Experimentally, unstrained TiPd2 (MoSi2 type, I4/mmm) has a = 3.24, c = 8.48 Å. With DFT (r2SCAN), we obtain for TiPd2 [I4/mmm] (-1% uniaxial strain along [001]) an a-axis lattice constant of 3.259 angstrom, a c-axis lattice parameter of 8.581 angstrom, a density of 9.502 g/cm^3, a mean nearest-neighbour (NN) spacing of 2.673 angstrom, a minimum first-shell distance around Pd of 2.673 angstrom and a longest Pd bond length in the first coordination shell of 3.259 angstrom.

With DFT (r2SCAN), we obtain for WPdPt [No. 63] (+1.2% (100) biaxial strain) an a-axis lattice constant of 2.721 angstrom, a b-axis lattice constant of 14.79 angstrom, a c-axis lattice parameter of 4.542 angstrom, a density of 17.64 g/cm^3, a mean nearest-neighbour (NN) spacing of 2.721 angstrom and a minimum first-shell distance around W of 2.721 angstrom.

With DFT (r2SCAN), we obtain for NbMo₂Si₆ [No. 21] an a-axis lattice constant of 4.683 angstrom, a b-axis lattice constant of 8.054 angstrom, a c-axis lattice parameter of 6.536 angstrom, a density of 6.107 g/cm^3 and a mean nearest-neighbour (NN) spacing of 2.544 angstrom.

Calculations on Ti₄CuZn [No. 123] with DFT (r2SCAN) yield an a-axis lattice constant of 2.952 angstrom, a c-axis lattice parameter of 10.77 angstrom, a density of 5.671 g/cm^3 and a mean nearest-neighbour (NN) spacing of 2.722 angstrom.

Calculations on In₂PbBr₆ [No. 146] with DFT (r2SCAN) yield an a-axis lattice constant of 7.545 angstrom, a c-axis lattice parameter of 18.68 angstrom, a density of 4.956 g/cm^3 and a mean nearest-neighbour (NN) spacing of 2.794 angstrom.

With DFT (r2SCAN), we obtain for SrGeF₆ [No. 225] (-1.2% (111) biaxial strain) an a-axis lattice constant of 8.397 angstrom, a density of 3.078 g/cm^3, a mean nearest-neighbour (NN) spacing of 1.873 angstrom, a minimum first-shell distance around F of 1.798 angstrom, a longest F bond length in the first coordination shell of 1.798 angstrom and a lattice strain Δd/d0 of the (111) planes of 1.875 %.

Calculations on Hg₃ZnSe₄ [No. 160] with DFT (r2SCAN) yield an a-axis lattice constant of 4.270 angstrom, a c-axis lattice parameter of 42.21 angstrom, a density of 7.349 g/cm^3, a mean nearest-neighbour (NN) spacing of 2.588 angstrom, a minimum first-shell distance around Hg of 2.647 angstrom and a longest Hg bond length in the first coordination shell of 2.663 angstrom.

When ScVO4 (I41/amd) at ambient pressure is measured, a = 6.78, c = 6.135 Å (powder) and the density is 3600 kg/m³. Calculations on zircon ScVO₄ (under 4 GPa) with hybrid DFT (HSE06) yield an a-axis lattice constant of 6.717 angstrom, a c-axis lattice parameter of 6.062 angstrom, a density of 3.883 g/cm^3, a mean nearest-neighbour (NN) spacing of 1.755 angstrom, a minimum first-shell distance around Sc of 2.109 angstrom and a longest Sc bond length in the first coordination shell of 2.344 angstrom.

With DFT (r2SCAN), we obtain for In₆P₄SbAs [No. 8] (-1.5% (010) biaxial strain) an a-axis lattice constant of 21.88 angstrom, a b-axis lattice constant of 4.323 angstrom, a c-axis lattice parameter of 7.299 angstrom, a density of 5.149 g/cm^3, a mean nearest-neighbour (NN) spacing of 2.565 angstrom and a minimum first-shell distance around Sb of 2.723 angstrom.

Calculations on PdNi2Al [P4/mmm] (at 7.5 GPa) with DFT (r2SCAN) yield an a-axis lattice constant of 3.579 angstrom, a c-axis lattice parameter of 3.678 angstrom, a density of 8.841 g/cm^3, a mean nearest-neighbour (NN) spacing of 2.530 angstrom, a minimum first-shell distance around Pd of 2.530 angstrom and a longest Pd bond length in the first coordination shell of 2.566 angstrom.

With r2SCAN+D3(BJ), we obtain for Ga₄TeSeS₂ [No. 8] an a-axis lattice constant of 16.43 angstrom, a b-axis lattice constant of 3.768 angstrom, a c-axis lattice parameter of 6.477 angstrom, a density of 4.575 g/cm^3, a mean nearest-neighbour (NN) spacing of 2.394 angstrom and an angle between the a and c axes of the conventional cell of 95.87 degrees.

Calculations on CuVO3 [Cmcm] with DFT (r2SCAN) yield an a-axis lattice constant of 5.318 angstrom, a b-axis lattice constant of 10.08 angstrom, a c-axis lattice parameter of 5.164 angstrom, a density of 3.898 g/cm^3 and a mean nearest-neighbour (NN) spacing of 1.777 angstrom.